DFT results

formula; space group; case; theory; remark; volume [Å³/atom]; experimental value
Hf3Al3C5; P63/mmc; -1% biaxial strain in the (10-10) plane; r²SCAN; -; 12; -
InGaN2; I-42d; -; r²SCAN; -; 13; -
Rb2Sn2Cl3I3; Pmmm; at p = 2 GPa; PBEsol; -; 37; -
wurtzite GaSb; -; (0001) in-plane biaxial strain of +3.6%; PBE; -; 32; -
B7N4P3; R3m; (0001) in-plane biaxial strain of +0.75%; PET-MAD-S 1.6 (machine-learned potential); -; 8; -
Os3Ga; P63/mmc; -; PET-OMat-S (machine-learned potential); -; 15; -
CdSn2CuO4; Pmm2; at p = 6 GPa; PBE+D3(BJ); -; 14; -
Pb2ZrSnO6; P4/mmm; -; LDA; -; 14; -
Er3Co5Ni6B4; P6/mmm; -; PBE; -; 12; -
ordered InP0.25As0.75; Pc; -; LDA; -; 27; -
ordered Si2.5Ge0.5C2; P3m1; at p = 8 GPa; PBEsol; -; 11; -
Nd2Cr2GeS8; Cmc21; -; PBE; -; 21; -
Cu; Fm-3m; at p = 6 GPa; EAM (force field); -; 11; Cu (Fm-3m) at ambient pressure: volume 11.49 Å³/atom (180 K, diffraction)
3R-WSe2; R3m; -; GFN1-xTB (tight binding); doubtful: it relaxed to a cell whose proportions differ from the given one's by over 8%; 19; WSe2 (P63/mmc): volume 20.15 Å³/atom (diffraction)
RuCoNi2Si8; P2/m; (001) in-plane biaxial strain of -2%; r²SCAN; -; 13; -
HfZr2CN2; P3m1; -; PET-OMAD-S (machine-learned potential); -; 12; -